DFT results

r²SCAN predicts that rhombohedral Au2 Ba1 Pd1 (No. 166) (remark: doubtful) has a room-temperature resistivity of 26 μΩ·cm.

LDA predicts that orthorhombic Al2 W1 Zn1 (No. 69) has a DOS near E_F (about ±0.4 eV) of 0.109 states/eV per atom.

r2SCAN+SOC gives orthorhombic Ga2 Mg3 Rh1 (No. 71) (uniaxial strain ε = -1% along [100]) a DOS near E_F (about ±0.2 eV) of 0.437 states/eV per atom, a strain energy per atom of 0.088 meV per atom and a uniaxial stress (tension positive) of -0.137 GPa.

vdW-DF-C09 gives hexagonal Al1 Pd1 Zr1 (No. 194) (at the lattice parameters of ZrNiAl) a DOS near E_F (about ±0.2 eV) of 0.424 states/eV per atom.

MN12-L gives monoclinic ordered MgHfAs0.5P1.5 (No. 6) (at p = 6 GPa) a DOS near E_F (about ±0.2 eV) of 0.126 states/eV per atom.

GFN1-xTB (tight binding) predicts that TiS2 (P42/mnm) (remark: doubtful: it relaxed to a cell whose proportions differ from the given one's by over 8%) has a cell volume per atom of 18 Å3/atom. Experimentally, TiS2 (C2/m) has a volume of 39.12 Å³/atom (diffraction).

PBEsol predicts that tetragonal Al2 Pd1 Ru1 (No. 123) has a computed band gap of 0.0 eV.

PET-OMat-S (machine-learned potential) predicts that defect chalcopyrite cadmium aluminum selenide (No. 82) (at the lattice parameters of MgAl2Se4) (remark: without LO-TO splitting) has a highest Γ-point phonon frequency of 364 cm^-1.

PBEsol gives cubic cesium borohydride (No. 216) a cell volume per atom of 16 Å3/atom.

HSE06 predicts that KHI2 (I4/mcm) has an electron effective mass m* of 0.31 m₀.

r²SCAN predicts that cubic Al1 Co2 Ti1 (No. 225) (at the lattice parameters of TiAg2Al) (remark: doubtful) has a lowest zone-center optical phonon frequency (negative if imaginary) of 108.4 cm^-1.

r²SCAN gives orthorhombic Ba1 Cu1 Ge3 (No. 42) (remark: doubtful: the k-mesh, or the interpolation on it, may be too coarse) a lattice parameter a of 6.425 Å and a b lattice parameter of 6.465 Å.

PBEsol+DMFT gives hexagonal N6 Ta3 Ti1 V2 (No. 174) a largest local d moment surviving at long times in the paramagnet of 0.131 Bohr magnetons, a largest unscreened (instantaneous) d-shell local moment of 1.708 Bohr magnetons and a QP mass enhancement of 1.145.

HSE06 gives tetragonal C1 Pb2 (No. 119) a formation energy of 1.1 eV/atom.

PBEsol gives orthorhombic As1 Pt1 Te1 (No. 31) a Debye temperature derived from elastic moduli of 216.8 K.

rVV10 gives SnPt2Se6 (P-3m1) (+0.5% biaxial strain in the (0001) plane) a cell volume per atom of 23 Å3/atom.